## SnBiSbTe4, sheet, -1.5% biaxial strain in its plane
WC results
harmonic mean of the directional hole effective masses: 0.153 m_e
strain energy: 3.480 meV/atom
average in-plane stress (tensile positive): -1.618 N/m

## CdI2-type magnesium bromide, under biaxial strain of -1% in the (0001) plane
PET-MAD-S 1.6+D3(BJ) (machine-learned potential) results
remark: without LO-TO splitting
highest optical phonon frequency at Γ: 320 cm-1

## LaNbO4 in P-4m2
revPBE results
calculated minimum vertical band gap: 2.076 eV
observed: LaNbO4 (monoclinic fergusonite, C2/c): band gap 4.35 eV (powder, UV-vis diffuse reflectance)

## Co5NbSc2B2 in P4/mbm
DFT (PBE) results
volume: 11.8 Å³ per atom

## Al4ScBN6 in P3m1
DFT (PBEsol) results
volume: 10.3 Å³ per atom

## bcc niobium
LAK results
volume: 19.0 Å³ per atom
observed: volume 18.07 Å³/atom (diffraction)

## SnSiO4 in F-43m
MACE-MPA-0+D3(BJ) (machine-learned potential) results
isotropic shear modulus μ (Hill approximation): 24.69 GPa
Young's modulus E in the Hill approximation: 68.58 GPa
elastic stiffness coefficient c11: 118.5 GPa
elastic stiffness coefficient c12: 95.19 GPa
elastic stiffness coefficient c44: 40.61 GPa
Poisson's ratio (Voigt–Reuss–Hill average): 0.389

## Li6F5Br in P2/m, under an applied pressure of 4 GPa
DFT (PBE) results
remark: doubtful
harmonic mean of the directional hole effective masses: 0.557 m_e

## VYSe2Te2 in P-6m2, in the unit cell of ScVSe2Te2
DFT-LDA results
magnetic moment: 0.20 μB per atom

## Cu3Ni in Cmmm, under biaxial strain of -1.2% in the (100) plane
DFT-LDA results
average DOS within approximately ±0.2 eV of the Fermi level: 0.500 states/eV per atom
Fermi velocity averaged over the Fermi surface: 4.977 10⁵ m/s

## bismuth antimonide (BiSb) in R3m
PET-OMAD-S (machine-learned potential) results
volume: 32.3 Å³ per atom

## HfO2 in P42/nmc
DFT-LDA results
volume: 10.5 Å³ per atom
observed: HfO2 (P21/c): volume 11.53 Å³/atom (diffraction)

## SnSSe, ultrathin sheet, +1% equibiaxial in-plane strain
DFT (PBEsol) results
calculated minimum vertical band gap: 1.361 eV

## GeZrO4 in P21/c
rigid-ion Morse (force field) results
remark: without LO-TO splitting
highest optical phonon frequency at Γ: 961 cm-1
observed: GeZrO4 (I41/a): highest zone-centre phonon 802 cm⁻¹ (powder, Raman spectroscopy)

## rock-salt InN in Fm-3m, +0.75% biaxial strain in the (001) plane
RPBE results
lowest optical phonon frequency at Γ (imaginary shown as negative): 199.5 cm-1

## PdCo4Fe5 in P4/m
DFT (PBEsol) results
magnetic moment: 2.11 μB per atom

## Sn2Si6CGe7 in P3m1
PET-OMat-S (machine-learned potential) results
ΔH_f: 0.24 eV atom⁻¹

## AuCoMg4Li2 in R-3m
MACE-MPA-0 (machine-learned potential) results
remark: without LO-TO splitting
highest optical phonon frequency at Γ: 352 cm-1

## Ge3Si3N8 in R3
PET-OMAD-S (machine-learned potential) results
isotropic shear modulus μ (Hill approximation): 116.0 GPa
Young's modulus E in the Hill approximation: 296.7 GPa
elastic stiffness coefficient c11: 411.6 GPa
elastic stiffness coefficient c12: 143.1 GPa
elastic stiffness coefficient c13: 112.9 GPa
elastic stiffness coefficient c33: 448.0 GPa

## HgCdSTe in P3m1, +1.2% axial strain in the [0001] direction
DFT (PBEsol) results
volume: 29.6 Å³ per atom

## ZrSi4C5 in R3m
DFT (r2SCAN) results
remark: doubtful: it includes the strain energy of another functional's geometry
ΔH_f: -0.20 eV atom⁻¹

## PbSnS2, sheet, +1.5% biaxial strain in its plane
DFT (PBE) results
nearest-neighbor distance averaged over all atoms: 2.635 Å
separation of the outermost nuclei along the surface normal: 2.793 Å
shortest Sn–X distance (X in the first shell): 2.605 Å
longest Sn bond length in the first coordination shell: 2.773 Å

## 1T-hafnium disulfide in P-3m1
DFT-LDA results
isotropic shear modulus μ (Hill approximation): 35.28 GPa
Young's modulus E in the Hill approximation: 85.63 GPa
elastic stiffness coefficient c11: 159.2 GPa
elastic stiffness coefficient c12: 30.77 GPa
elastic stiffness coefficient c13: 13.48 GPa

## IrTiO4 in Cmmm, +2% axial strain in the [001] direction
WC results
average DOS within approximately ±0.2 eV of the Fermi level: 0.375 states/eV per atom

## Ga2TeSe in R3m, uniaxial [1-100] strain of +2.25%, laterally clamped
PBE0@PBE results
remark: doubtful: the step to a band edge, which was taken from another method's bands, may not hold here
calculated energy band gap: 0.90 eV
observed: GaTe0.5Se0.5 (alloy, monoclinic, C2/m): band gap 1.8 eV (nanostructure, photoluminescence)

## SiGe in Pmna, +3% shear deformation between [100] and [010]
MACE-MPA-0 (machine-learned potential) results
strain energy: 1.915 meV/atom
shearing stress (τ): 0.942 GPa

## ZrHfCN in Cm, -1.6% axial strain in the [100] direction
DFT-LDA results
volume: 11.7 Å³ per atom

## clausthalite (lead selenide)
SevenNet-l3i5 (machine-learned potential) results
remark: without LO-TO splitting
highest optical phonon frequency at Γ: 44 cm-1
observed: zone-centre TO phonon 5.4 meV, or 43.6 cm⁻¹ (far-infrared reflection)

## Al2YLaO6 in R32, under biaxial strain of -3% in the (10-10) plane
DFT (PBEsol) results
volume: 10.0 Å³ per atom

## cubic barium stannate in Pm-3m, +1% axial strain in the [111] direction
GW (G0W0@PBE) results
calculated minimum vertical band gap: 2.477 eV
observed: unstrained BaSnO3 (cubic perovskite, Pm-3m): smallest direct gap 3.57 eV (single crystal, 300 K, STEM-EELS)

## V4SrCs2O12 in P4/mmm, +1.5% axial strain in the [001] direction
DFT (r2SCAN) results
mean transverse strain ε_trans: -0.364 %

## 4H-gallium selenide
MACE-MPA-0+D3(BJ) (machine-learned potential) results
isotropic shear modulus μ (Hill approximation): 21.74 GPa
Young's modulus E in the Hill approximation: 54.59 GPa
elastic stiffness coefficient c11: 91.04 GPa
elastic stiffness coefficient c12: 27.97 GPa
elastic stiffness coefficient c13: 15.08 GPa
elastic stiffness coefficient c33: 52.82 GPa